formula	symmetry	system	functional	remark	volume [Å³/atom]	observed
CSi5	#156	-	GFN1-xTB (tight binding)	-	18.3	-
CoAuCuIn	#216	-	PET-OMat-S (machine-learned potential)	-	15.2	-
SiC3	P-4m2	-	PET-OMAD-S (machine-learned potential)	-	7.9	-
TiAg	#221	-	vdW-DF-cx	-	16.9	TiAg (P4/mmm): volume 17.17 Å³/atom (diffraction)
Al8P4Sb3As	R3m	-4.5% biaxial strain in the (0001) plane	PBEsol	-	22.4	-
Ta6CP5	#10	-	SevenNet-l3i5 (machine-learned potential)	-	15.5	-
YSc2InN4	#119	under uniaxial strain of -3% in the [110] direction	PBEsol	-	12.2	-
β-Si3N4	#176	under uniaxial strain of -1% in the [1-100] direction	GFN1-xTB (tight binding)	-	11.3	unstrained Si3N4 (P63/m): volume 10.40 Å³/atom (295 K, diffraction)
Al3PAs2	#119	-	SevenNet-l3i5 (machine-learned potential)	-	22.5	-
Ba2ZrTiO6	#225	at 5 GPa	rigid-ion Morse (force field)	-	13.3	-
Sn2Ge3Si3	#8	under uniaxial strain of -2.4% in the [100] direction	PBEsol	-	24.0	-
SbB3N4	#187	-	LDA	-	10.8	-
Zn6SSe5	P3m1	-	LDA	-	21.1	-
Mg2Cr2Ta2O9	#15	-	PBE+U	-	11.7	-
L12 PtFe3	-	-	PBE	-	13.0	volume 14.49 Å³/atom (diffraction)
Li3VO4	#62	-	PET-OMat-S+D3(BJ) (machine-learned potential)	-	10.7	Li3VO4 (Pmn21): volume 10.65 Å³/atom (diffraction)
Y4Fe13B4	#65	-	PBE	-	14.2	-
B2 NiGa	-	-	rev-vdW-DF2	-	12.1	volume 12.02 Å³/atom (diffraction)
In2GaAlSb4	#25	under uniaxial strain of +2% in the [010] direction	LDA	-	31.1	-
CaCd	#166	-	PBEsol	-	29.9	-
SiNbAlC	#164	-	PBEsol	-	13.4	-
Mn3HgTe4	#215	at 2 GPa	PBEsol	-	29.9	-
InBAsSb	#25	under biaxial strain of +0.5% in the (001) plane	PET-MAD-S 1.6 (machine-learned potential)	doubtful: it relaxed to a cell whose proportions differ from the given one's by over 8%	22.7	-
LuInGa2O6	#146	under biaxial strain of +1.6% in the (0001) plane	PBEsol	-	11.5	-
Ga2AlP3	#156	P3m1-type order, 17% pairs of dissimilar atoms	GFN1-xTB (tight binding)	-	22.1	-
Sn6SbAs3	#166	-	PBEsol	-	31.2	-
HfPt3Si4	Pm	+1.6% uniaxial strain along [100]	PET-MAD-S 1.6 (machine-learned potential)	-	16.1	-
NaBiTi2O6	P4mm	-	PBE+U	-	13.5	-
Ag2AuSn	#216	-	LDA	-	17.9	-
CuInSe2	#115	-	PET-OMat-S (machine-learned potential)	-	25.4	CuInSe2 (I-42d): volume 24.30 Å³/atom (293 K, diffraction)
Y2SiGeO7	#8	under uniaxial strain of -3% in the [010] direction	r2SCAN	-	13.4	-
fluorite-type CoSi2	-	at 4 GPa	SevenNet-l3i5 (machine-learned potential)	-	12.6	CoSi2 (Fm-3m) at ambient pressure: volume 12.87 Å³/atom (diffraction)